DFT results

[r2SCAN+D4] tetragonal Ga2SiS [I-42d, #122], -1% [100] uniaxial strain: cell volume per atom = 21.2 A^3/atom
[GFN1-xTB (tight binding)] monoclinic HgPb3Te4 [C2/m, #12]: cell volume per atom = 29.5 A^3/atom
[r2SCAN meta-GGA] orthorhombic ordered Sc0.625Ga0.375N [Pmmm, #47]: cell volume per atom = 10.7 A^3/atom
[SevenNet-0 (machine-learned potential)] BaIrCl6 [R-3m]: cell volume per atom = 26.9 A^3/atom
[r2SCAN meta-GGA] TaNbW2 [Fm-3m]: cell volume per atom = 16.8 A^3/atom
[MACE-MPA-0 (machine-learned potential)] tetragonal HfTiPb2O6 [P4mm, #99]: cell volume per atom = 13.8 A^3/atom
[vdW-DF2] orthorhombic PdSrH4 [Immm, #71]: cell volume per atom = 13.2 A^3/atom
[TM] ZrTaSi2 [Pmc21]: cell volume per atom = 16.1 A^3/atom
[HSEsol] orthorhombic Ga6InAs5Sb2 [Imm2, #44], -1% (001) biaxial strain: cell volume per atom = 24.3 A^3/atom
[DFT-LDA] cubic Pt3Ta [Pm-3m, #221]: cell volume per atom = 15.2 A^3/atom [observed: Pt3Ta (Pmmn): volume = 15.39 Å³/atom (diffraction)]
[HSE06 hybrid DFT] Ca2Rh3Co2B4 [Fmmm]: cell volume per atom = 12.5 A^3/atom
[AM05] tetragonal ScLiFr2Br2Cl4 [I4/mmm, #139]: cell volume per atom = 29.9 A^3/atom
[MACE-MPA-0+D3(BJ) (machine-learned potential)] Al2SeS [P3m1]: cell volume per atom = 23.4 A^3/atom
[r2SCAN meta-GGA] rhombohedral IrSrGe2 [R-3m, #166], +1.5% (0001) biaxial strain: cell volume per atom = 21.6 A^3/atom
[AM05] rhombohedral ReTa4 [R-3m, #166]: cell volume per atom = 16.8 A^3/atom
[DFT (PBEsol)] orthorhombic NbTaAsP [Imm2, #44]: cell volume per atom = 16.3 A^3/atom
[optPBE-vdW] monoclinic CdCu2GeS3Se [Cm, #8]: cell volume per atom = 21.6 A^3/atom
[SCAN] tetragonal HgKF [P4/nmm, #129]: cell volume per atom = 23.9 A^3/atom
[DFT (PBEsol)] hexagonal AlAuZr [P-6m2, #187]: cell volume per atom = 18.1 A^3/atom
[r2SCAN meta-GGA] SnPb4S2Se3 [Imm2]: cell volume per atom = 27.9 A^3/atom
[HSE06 hybrid DFT] MgHg4STe4 [I-4m2], +1.5% biaxial strain in the (001) plane: cell volume per atom = 33.3 A^3/atom
[HSE06 hybrid DFT] Lu2PdAg [P4/mmm], +1.5% uniaxial strain along [110]: cell volume per atom = 21.8 A^3/atom
[vdW-DF2] hexagonal yttrium indium oxide [P6_3cm, #185]: cell volume per atom = 15.1 A^3/atom [observed: volume = 13.86 Å³/atom (diffraction)]
[mBEEF] rhombohedral InRbC2O6 [R-3, #148]: cell volume per atom = 14.3 A^3/atom
[HSE06+D3] orthorhombic silicon disulfide [Ibam, #72]: cell volume per atom = 26.1 A^3/atom [observed: volume = 24.96 Å³/atom (diffraction)]
[HISS] hexagonal CdCuLu [P6_3/mmc, #194]: cell volume per atom = 20.5 A^3/atom
[LAK] TiCu2Ga [F-43m]: cell volume per atom = 14.0 A^3/atom
[DFT (PBEsol)] tetragonal GaTlLi2Te4 [I-4, #82]: cell volume per atom = 31.3 A^3/atom
[r2SCAN+D3(BJ)] Si3H12GaN [R3m]: cell volume per atom = 11.8 A^3/atom
[r2SCAN meta-GGA] trigonal Al6PAs2Sb3 [P3m1, #156], +1.5% (0001) biaxial strain: cell volume per atom = 26.3 A^3/atom
[EAM (force field)] orthorhombic Cu3AgNi [Imm2, #44], +1.5% (001) biaxial strain: cell volume per atom = 13.3 A^3/atom
[HSE06+D3] orthorhombic arsenic trifluoride [Ama2, #40]: cell volume per atom = 17.1 A^3/atom